Calculated properties

1. GaN (space group P-6m2, #187): rev-vdW-DF2 calculated smallest direct gap 1.605 eV [experiment: GaN (wurtzite, P63mc): band gap = 3.44 eV (300 K)]
2. MoWSSe3 (space group P3m1, #156): HSE06 calculated smallest direct gap 2.022 eV
3. Al3GaN4 (space group P-43m, #215), (001) biaxial strain, ε = +1%: WC calculated smallest direct gap 3.186 eV [experiment: Al0.75Ga0.25N (alloy, wurtzite, P63mc): band gap = 5.25 eV (film, 300 K, deep-UV photoluminescence)]
4. Zr2TiO6 (space group P-3m1), at 3 GPa: BLYP calculated smallest direct gap 2.086 eV
5. NbBiPb2O6 (space group Pmm2, #25): PBE0@PBE calculated smallest direct gap 3.193 eV
6. In2CdSe4 (space group I-42m, #121): HSE06@PBE calculated smallest direct gap 1.485 eV [experiment: In2CdSe4 (α, P-42m): smallest direct gap = 1.73 eV (absorption edge)]
7. Hf5SnN8 (space group R-3m, #166): PBE calculated smallest direct gap 1.638 eV
8. Ge2SnN4 (space group Pm): HSE06@PBE calculated smallest direct gap 2.394 eV
9. Cu4OS (space group P-43m, #215), +1% uniaxial strain parallel to [111]: GW (G0W0 from LDA) calculated smallest direct gap 1.734 eV
10. GaSc3N4 (space group R-3m, #166): PBE0 calculated smallest direct gap 3.467 eV
11. Al3GaO6 (space group R-3, #148): PBE0@PBE calculated smallest direct gap 7.355 eV [experiment: Al3GaO6 (alloy, R-3c): band gap = 7.88 eV (film, XPS energy-loss onset)]
12. 4H-SiC (space group P63mc, #186), initial symmetry P63mc: r²SCAN calculated smallest direct gap 3.790 eV [experiment: SiC (cubic, F-43m): smallest direct gap = 6.0 eV (300 K)]
13. KCl: GW (G0W0 from PBE) calculated smallest direct gap 8.054 eV [experiment: band gap = 8.7 eV]
14. Zn2As3I (space group C2/c): PBE calculated smallest direct gap 1.184 eV
15. GaScO3 (space group P63/mmc, #194): PBEsol0 calculated smallest direct gap 5.165 eV
16. TaLi2SbO6 (space group C2/m, #12): r2SCAN0 calculated smallest direct gap 6.216 eV
17. PbTl4Te3 (space group I4/mcm, #140), (001) biaxial strain, ε = +1.5%: PBE0 calculated smallest direct gap 1.257 eV [experiment: unstrained PbTl4Te3 (tetragonal, I4/mcm): band gap = 0.19 eV (single crystal, ellipsometry / UV-vis diffuse reflectance)]
18. SnHfCd4O8 (space group P2/m, #10), (010) biaxial strain, ε = -0.5%: PBEsol calculated smallest direct gap 0.757 eV
19. Sn4S2SeTe, sheet: HSE06 calculated smallest direct gap 1.114 eV
20. GaInP2 (space group Pmn21, #31): PBE calculated smallest direct gap 1.062 eV [experiment: Ga0.5In0.5P (alloy, F-43m): band gap = 1.9 eV (298 K, direct, random alloy (disordered Ga/In))]
21. Sn5GeSi4 (space group Imm2): LDA calculated smallest direct gap 0.467 eV
22. SnSi2O6 (space group C222): r²SCAN calculated smallest direct gap 3.902 eV
23. AlGaIn2O6 (space group P-6m2, #187), +0.8% uniaxial strain parallel to [0001]: HSE06@PBE calculated smallest direct gap 3.731 eV
24. Zr2N2O (space group P1, #1), -4.5% uniaxial strain parallel to [001]: PBE calculated smallest direct gap 1.835 eV
25. TiGe (space group F-43m), on the lattice of SnGe: HSE06 calculated smallest direct gap 0.945 eV
26. Zr2CaBaO6 (space group Imm2, #44), [001], [010] shear strain component = +4.5%: HSE06@PBE calculated smallest direct gap 5.559 eV
27. Cd2BaP2 (space group P-3m1, #164), (0001) biaxial strain, ε = +0.8%: HSE06 calculated smallest direct gap 1.180 eV [experiment: unstrained Cd2BaP2 (P-3m1): band gap = 1.46 eV (powder, photoluminescence)]
28. GaAlIn4Se6, 2D slab: HSE06@PBE calculated smallest direct gap 2.693 eV
29. SnPb2Se3 (space group Immm, #71): PBE (remark: doubtful: the gap is so narrow that the bands may be crossed or inverted) calculated smallest direct gap 0.034 eV [experiment: SnPb2Se3 (alloy, Fm-3m): band gap = 0.1 eV (film, doped, 2 K, infrared Landau-level magneto-spectroscopy)]
30. Ga6AlScO12 (space group P1, #1), under biaxial strain of +1.5% in the (001) plane, other dimensions fixed: HSE06 calculated smallest direct gap 4.136 eV
31. Ge3Si3N8 (space group C2, #5): PBE0@PBE calculated smallest direct gap 5.076 eV
32. Bi2Te3 (space group R-3m, #166): PBE0@PBE calculated smallest direct gap 0.978 eV [experiment: smallest direct gap = 0.18 eV]